DFT results

We ran HSE03 on the point defect Li$_{Na}$ in natrotantite (Na$_2$Ta$_4$O$_{11}$) (1/4 substitution) and found that its theoretical widest gap near the Fermi level is 4.655 eV and its theoretical gap between filled and empty levels is 4.655 eV. As measured, undoped Na2Ta4O11 (R-3c) has a band gap of 4.3 eV (powder). When Ga3AlN4 [P3m1] is calculated with MACE-MPA-0 (machine-learned potential), the energy of formation is -0.76 eV per atom. When the (010) surface plane of monoclinic HfNiGeSi [P2$_1$/m] (3.7 Å thick layer) is calculated with PBEsol, the work function is 4.53 eV. We ran PET-MAD-S 1.6 (machine-learned potential) on Sb2InP3 [P-6m2] and found that its energy of formation is 0.25 eV per atom. When the (11$\bar{2}$0) surface plane of rhombohedral ordered AlP$_{0.8}$As$_{0.2}$ [R3m] (7.9 Å thick layer) is calculated with LAK, the theoretical band gap is 1.93 eV. When the point defect Sc$_{Mo}$ in hexagonal ordered W$_{0.75}$Mo$_{0.25}$S$_2$ [P$\bar{6}$m2] (1/4 substitution) is calculated with r²SCAN+D3(BJ)-ATM (remark: doubtful: it includes the strain energy of another functional's geometry), the substitution energy is 0.52 eV. When the (11$\bar{2}$0) surface plane of rhombohedral GaAlNAs [R3m] (7.2 Å thick layer) is calculated with PBE, the ionization potential is 5.01 eV. When a (001) film of WMo (about 13 Å thick ({110} on the underlying cubic axes), with Ta for the outermost Mo) is calculated with PBEsol, the work function is 4.88 eV. When trigonal ordered HfS$_{0.5}$Se$_{0.75}$Te$_{0.75}$ [P3m1] is calculated with PBE (remark: doubtful), the density of states within about 0.4 eV of the Fermi level is 0.130 states/eV per atom. When trigonal ordered Hf$_{1.5}$Ti$_{0.5}$AlC [P3m1] is calculated with PBE, the density of states within about 0.4 eV of the Fermi level is 0.344 states/eV per atom. We ran PBE on the (100) surface plane of tetragonal HfGeO$_4$ [I$\bar{4}$m2] (5.7 Å thick layer) and found that its ionization potential is 6.27 eV. We ran LDA on Ir3Co7 [P3m1] (remark: doubtful: it includes the strain energy of another functional's geometry) and found that its energy of formation is 0.12 eV per atom. We ran PBE+D3(BJ) on an isolated sheet of rhombohedral PbTiCl$_6$ [R3] (1L nanosheet) (remark: doubtful) and found that its mean electron mass is 4.55 electron masses. We ran r2SCAN on the point defect O$_{N}$ (next to 6 W) in hexagonal Ta$_2$W$_3$CN$_4$ [P$\bar{6}$m2] (with 8.33% oxygen) and found that its density of states within about 0.4 eV of the Fermi level is 0.333 states/eV per atom. When In substituting for Ag (3-fold site) in Ag5Pb2O6 [P-31m] (1 in 10) is calculated with rev-vdW-DF2 (remark: doubtful: it includes the strain energy of another functional's geometry), the substitution energy is -1.43 eV. When the (0001) surface plane of hexagonal close-packed Ni (4.0 Å thick layer) is calculated with WC, the density of states within about 0.2 eV of the Fermi level is 1.857 states/eV per atom, the spin polarisation near the Fermi level is -80.79 % and the largest spin moment on one atom is 0.734 μB. When the (010) surface of HfSiO4 [Cmmm] (9.8 Å film) is calculated with PBE (remark: doubtful: it includes the strain energy of another functional's geometry), the surface energy is 1.41 J/m². When gamma′-AlCo$_3$ is calculated with EAM (force field), the shear modulus (Hill average) is 165.5 GPa, the Young's modulus (Hill average) is 389.4 GPa, the energy of mixing from Al and Co in the Fm-3m structure is -305.5 meV/atom, the Poisson's ratio (Hill average) is 0.177, the longitudinal speed of sound in a polycrystal is 6.986 km/s and the transverse speed of sound in a polycrystal is 4.377 km/s. We ran r²SCAN+D3(BJ) on trigonal HfSnS$_4$ [P3m1] and found that its lattice constant a is 3.640 Å and its lattice constant c is 11.89 Å. We ran PET-OMat-S+D3(BJ) (machine-learned potential) on orthorhombic ordered InP$_{0.5}$Sb$_{0.5}$ [Pmn2$_1$] and found that its bulk modulus is 50 GPa. When Ga3AlAs3Sb [P3m1] is calculated with PBE, the lowest optical phonon at the zone centre (negative if imaginary) is 40.23 cm⁻¹. We ran PBE on Ti3Mo3C4Si2 [P3m1] and found that its density of states within about 0.4 eV of the Fermi level is 0.492 states/eV per atom. When the (11-20) surface of V2CSi [R-3m] (5.7 Å film) is calculated with PBE (remark: doubtful: it includes the strain energy of another functional's geometry), the surface energy is 2.33 J/m². When tetragonal ordered Hf$_{0.25}$Zr$_{0.5}$Ti$_{0.25}$O$_2$ [I$\bar{4}$] is calculated with PBE, the theoretical widest gap near the Fermi level is 3.410 eV and the theoretical gap between filled and empty levels is 3.410 eV. When the (001) surface plane of tetragonal gamma-LiAlO$_2$ (6.3 Å thick layer) is calculated with HSE06, the theoretical smallest direct gap is 5.470 eV. We ran PBE on the neutral point defect V$_{Mo}$ in hexagonal W$_2$MoN$_3$ [P$\bar{6}$m2] (referenced to the elemental phases, 24 atoms per supercell, biaxial ε$_∥$ = +2% in (0001)) (remark: doubtful: it includes the strain energy of another functional's geometry) and found that its defect formation energy is -1.48 eV. We ran HSE06@PBE on an isolated sheet of monoclinic ordered W$_{0.5}$Mo$_{0.5}$Te$_2$ [Cm] (1L nanosheet) and found that its theoretical band gap is 1.63 eV. We ran PBEsol on a thin film exposing the (11$\bar{2}$0) face of VSe (~7 Å thick, outermost Se replaced by P) and found that its mean distance to the nearest neighbour is 2.364 Å, its height between the outermost atoms is 6.599 Å and its distance from a replaced site to the nearest atom of the rest of the film is 2.328 Å. We ran LDA on the (010) surface plane of orthorhombic Ga$_3$PAs$_2$ [Imm2] (12.0 Å thick layer) and found that its ionization potential is 5.18 eV. When tetragonal GeO$_2$ [P4$_3$2$_1$2] is calculated with PBEsol, the volume is 14.9 Å³ per atom. As measured, GeO2 (P42/mnm) has a volume of 9.20 Å³/atom (diffraction). We ran r2SCAN on the (111) surface plane of cubic Cs$_2$GeCl$_6$ [Fm$\bar{3}$m] (17.7 Å thick layer) and found that its ionization potential is 6.87 eV. When the (001) surface plane of monoclinic KSbO$_2$ [C2/c] (9.2 Å thick layer) is calculated with PBEsol, the electron affinity is 2.52 eV.